r2SCAN meta-GGA run on hexagonal AsNiSm in #187 finished: V/N = 19.0 A^3/atom
r²SCAN+rVV10 run on tetragonal CdGa4S8Zn in #81 finished: V/N = 21.5 A^3/atom
HSE06+D3 run on trigonal HgIn8Mg7S4Se16 in #156 finished: V/N = 24.1 A^3/atom
r2SCAN meta-GGA run on tetragonal MnPt2Ta in #123 finished: V/N = 15.5 A^3/atom
r²SCAN+rVV10 run on rhombohedral CsPrSe2 in #166 finished: V/N = 34.8 A^3/atom
B3LYP run on Ba7PdW8O32 in P1 finished: V/N = 17.5 A^3/atom
r²SCAN+rVV10 run on face-centered cubic La, spin polarisation off finished: V/N = 35.6 A^3/atom [experiment: La (Fm-3m): volume = 37.30 Å³/atom (diffraction)]
r2SCAN meta-GGA run on rhombohedral AlFe3Tb2 in #166 finished: V/N = 17.4 A^3/atom
r²SCAN+rVV10 run on tetragonal Ce4Sb2Sn in #122 finished: V/N = 31.5 A^3/atom
r2SCAN meta-GGA run on GdMo16O44 in R-3 finished: V/N = 15.3 A^3/atom
r2SCAN meta-GGA run on ScRhZn in Cmcm finished: V/N = 16.5 A^3/atom
HSE06 hybrid DFT run on rhombohedral GaPSZn in #160 finished: V/N = 20.2 A^3/atom
r2SCAN meta-GGA run on Sc2TiRe3 in R-3m finished: V/N = 17.4 A^3/atom
r2SCAN meta-GGA run on hexagonal ErO19Ta7 in #188 finished: V/N = 12.3 A^3/atom
r²SCAN+rVV10 run on KCuZrTe3 in P21/m finished: V/N = 29.8 A^3/atom
r²SCAN+rVV10 run on orthorhombic Al3BaPd2 in #63 finished: V/N = 20.0 A^3/atom
optB86b-vdW run on rhombohedral S2Sb2Te in #160 finished: V/N = 26.8 A^3/atom
r2SCAN meta-GGA run on cubic perovskite BaO3Pa finished: V/N = 18.1 A^3/atom
r²SCANh run on tetragonal BCu2InSe4 in #82 finished: V/N = 20.5 A^3/atom
r²SCANh run on monoclinic Bi8GeO28Si7 in #8 finished: V/N = 13.9 A^3/atom
r2SCAN meta-GGA run on monoclinic CsS8V4 in #5 finished: V/N = 25.8 A^3/atom
r2SCAN meta-GGA run on triclinic F48RhRu8Sr7 in #1 finished: V/N = 13.3 A^3/atom
r2SCAN meta-GGA run on orthorhombic Nb2O7Rb2Sr in #42 finished: V/N = 15.1 A^3/atom
r2SCAN meta-GGA run on Nb20Si12C in P-31m, no spin finished: V/N = 15.8 A^3/atom
r2SCAN meta-GGA run on Sr2Ge2Se5 in P21/c finished: V/N = 27.2 A^3/atom
r2SCAN meta-GGA run on Ti15WSi16 in Cm finished: V/N = 14.7 A^3/atom
HSE06 hybrid DFT run on LT-Mo2O8Zr finished: V/N = 18.3 A^3/atom [experiment: volume = 17.87 Å³/atom (diffraction)]
r2SCAN meta-GGA run on tetragonal BaLi2S4Si in #121 finished: V/N = 22.0 A^3/atom
r2SCAN meta-GGA run on triclinic Co13Mn4Pr2 in #1, spin polarisation off finished: V/N = 12.3 A^3/atom
r2SCAN meta-GGA run on orthorhombic CrRh48W15 in #42 finished: V/N = 14.0 A^3/atom
HSE06 hybrid DFT run on rock-salt SSr in #225 finished: V/N = 27.5 A^3/atom [experiment: volume = 27.26 Å³/atom (diffraction)]
r²SCAN+rVV10 run on Zr2Ta3Ge4 in P21/c finished: V/N = 17.2 A^3/atom